We ran rVV10 on Mo2S2SeTe in P3m1 and found that its volume is 21.0 Å^3/atom. We ran PET-OMat-S (machine-learned potential) on Ba4BiSb in I4mm (-2% biaxial strain in the (001) plane) and found that its volume is 44.0 Å^3/atom. When RhCu in #187 is calculated with DFT-LDA, the volume is 12.4 Å^3/atom. When Ni₂PbBi in #38 is calculated with GGA-PBE, the volume is 18.9 Å^3/atom. We ran PET-MAD-S 1.6+D3(BJ) (machine-learned potential) on α-alane (aluminum hydride) (at 1.5 GPa) and found that its volume is 7.8 Å^3/atom. Measurements on AlH3 (Pnnm) at ambient pressure find a volume of 9.52 Å³/atom (293 K, diffraction). We ran GGA-PBEsol on GaAs (gallium arsenide) and found that its volume is 23.0 Å^3/atom. Experimentally, it has a volume of 22.59 Å³/atom (diffraction). We ran r2SCAN+D3(BJ) on vulcanite copper monotelluride in #59 and found that its volume is 22.4 Å^3/atom. Experiment gives it a volume of 21.37 Å³/atom (diffraction). We ran PET-OMat-S (machine-learned potential) on Hf3TiN4 in P21/m and found that its volume is 11.2 Å^3/atom. When Au3CuSn4 in P2/m is calculated with GGA-PBEsol, the volume is 21.5 Å^3/atom. When ZnSiO₃ (zinc metasilicate) in #155 (+2% biaxial strain in the (0001) plane) is calculated with GGA-PBE, the volume is 9.5 Å^3/atom. As measured, unstrained ZnSiO3 (C2/c) has a volume of 11.05 Å³/atom (diffraction). We ran PET-OMat-S (machine-learned potential) on Mo₂S₃ (molybdenum sesquisulfide) in #11 (-1.2% biaxial strain in the (100) plane) and found that its volume is 16.4 Å^3/atom. In experiments on unstrained Mo2S3 (P21/m), the volume is 16.48 Å³/atom (diffraction). When cubic perovskite cesium copper trichloride is calculated with PET-OMat-S (machine-learned potential), the volume is 24.7 Å^3/atom. In the lab, CsCuCl3 (P6122) shows a volume of 26.94 Å³/atom (diffraction). When D023 ZrAl3 in I4/mmm is calculated with SevenNet-l3i5 (machine-learned potential), the volume is 17.5 Å^3/atom. As measured, ZrAl3 (I4/mmm) has a volume of 17.26 Å³/atom (diffraction). We ran rVV10 on PbSeO3 in P21/m (-1.6% biaxial strain in the (001) plane) and found that its volume is 16.0 Å^3/atom. In experiments on unstrained PbSeO3 (P21/m), the volume is 16.00 Å³/atom (diffraction). We ran revPBE+D3(BJ) on LiCuInS3 in Imm2 and found that its volume is 17.9 Å^3/atom. When AgAu₃O₂ in #166 (-0.75% biaxial strain in the (0001) plane) is calculated with GGA-PBEsol, the volume is 17.2 Å^3/atom.